DFT (r2SCAN) run on Na2AgSbBr6 (Fm-3m) finished: mass density = 3.682 g/cm^3, average nearest-neighbor distance ⟨d_NN⟩ = 2.997 Å, unit cell dimension a = 11.09 Å, avg. NN distance at the Na site (12 neighbors) = 3.919 Å
EAM (force field) run on Ni3PtFe8 (P-3m1, trigonal) finished: atomic volume = 11.7 Å^3/atom
hybrid DFT (HSE06) run on MnNaO2 (C2/m, monoclinic), at the lattice parameters of NaNiO2 (remark: doubtful: differences from other cells or methods may come from unequal k-meshes, smearings or other settings) finished: largest atomic spin magnetic moment = 3.322 μ_B; vs experiment: unstrained MnNaO2 (C2/m): ordered moment 2.92 μB (for Mn, neutron powder diffraction)
MACE-MPA-0+D3(BJ) (machine-learned potential) run on rock salt AgCl, [001]–[110] shear strain: +4.5% finished: strain energy per atom = 0.568 meV per atom, shearing stress (τ) = 0.193 GPa
DFT (PBEsol) run on CuAl (P-1, triclinic) finished: atomic volume = 13.8 Å^3/atom; vs experiment: CuAl (C2/m): volume 14.03 Å³/atom (diffraction)
rev-vdW-DF2 run on ScBN2 (Cm) finished: E_f = -1.24 eV/atom
PBE+D3(BJ) run on Zn3CdSe4 (Cm, monoclinic), under an applied pressure of 12 GPa finished: harmonic mean of the directional hole effective masses = 0.292 mₑ
DFT (PBEsol) run on YMg2CP (P4mm, tetragonal) finished: atomic volume = 17.8 Å^3/atom
DFT (LDA) run on RhRu2YSi2 (Cmmm, orthorhombic) finished: density of states within about 0.2 eV of the Fermi energy = 0.663 states/eV per atom
PET-OMat-S (machine-learned potential) run on NiFe (Pmm2) finished: atomic volume = 11.2 Å^3/atom; vs experiment: NiFe (P4/mmm): volume 11.49 Å³/atom (diffraction)
DFT (PBE) run on InAuO (Cmme) (remark: doubtful) finished: density of states within about 0.2 eV of the Fermi energy = 0.088 states/eV per atom
PET-OMat-S+D3(BJ) (machine-learned potential) run on α-BeCl2, ε_biax = +2.4% in the (001) plane finished: strain energy per atom = 1.374 meV per atom, average in-plane stress (σ_xx + σ_yy)/2 (tensile > 0) = 0.389 GPa
DFT (PBEsol) run on ZnSiAs2 (I-42d, tetragonal), at the lattice parameters of CdSiAs2 (remark: doubtful: the gap is so narrow that the bands may be inverted) finished: electron effective mass = 0.03 mₑ
PBE+D3(BJ) run on ZrSnTiSe6 (Cm, monoclinic) finished: avg. NN distance at the Zr site (6 neighbors) = 2.683 Å
HSE06@PBE run on GaBN2 (P-4m2, tetragonal) finished: computed electronic band gap = 4.44 eV
DFT (PBE) run on Ge3Si3N8 (Pm, monoclinic), -3% strain along [001], no Poisson relaxation finished: computed lowest direct bandgap = 3.780 eV